Calculated properties

According to PET-OMAD-S (machine-learned potential), TaMoN2 (Imm2) (-2.4% uniaxial strain along [010]) has a V/N of 10.1 A^3/atom.
When unstrained LiOH (P4/nmm) is measured, the volume is 9.08 Å³/atom (diffraction). At the PBE+D3(BJ) level, lithium hydroxide (No. 129) ((001) biaxial strain, ε = -1%) shows a V/N of 8.2 A^3/atom.
In experiments on SiO2 (P3121), the volume is 12.58 Å³/atom (diffraction). At the DFT (LDA) level, fluorite-type SiO2 (Fm-3m) shows a V/N of 7.7 A^3/atom.
At the PET-OMat-S (machine-learned potential) level, CoTaSi2 (No. 47) shows a V/N of 13.4 A^3/atom.
Experiment gives unstrained TiN (Fm-3m) a volume of 9.49 Å³/atom (diffraction). According to DFT-PBE, rock-salt TiN (Fm-3m) (+1.5% biaxial strain in the (001) plane) has a V/N of 9.8 A^3/atom.
As measured, LuPt3 (Pm-3m) has a volume of 16.33 Å³/atom (diffraction). According to SevenNet-0 (machine-learned potential), L12 LuPt3 has a V/N of 16.9 A^3/atom.
Experiment gives unstrained RuO2 (P42/mnm) a volume of 10.45 Å³/atom (diffraction). At the GFN1-xTB (tight binding) level, rutile ruthenium dioxide ((001) biaxial strain, ε = -3.6%) shows a V/N of 10.1 A^3/atom.
At the DFT-PBE level, WMo2 (No. 69) ((100) biaxial strain, ε = -1%) shows a V/N of 15.7 A^3/atom.
According to MACE-MPA-0 (machine-learned potential), Cd5SeTe4 (R3m) has a V/N of 35.5 A^3/atom.
According to SevenNet-0 (machine-learned potential), CeZrNi4 (No. 216) (ε_[111] = +2%, uniaxial) has a V/N of 14.8 A^3/atom.
At the DFT-PBEsol level, Al5BP6 (No. 8) shows a V/N of 18.7 A^3/atom.
At the GFN1-xTB (tight binding) level, InGa5P5As (No. 156) (ε_[0001] = -1%, uniaxial) shows a V/N of 23.0 A^3/atom.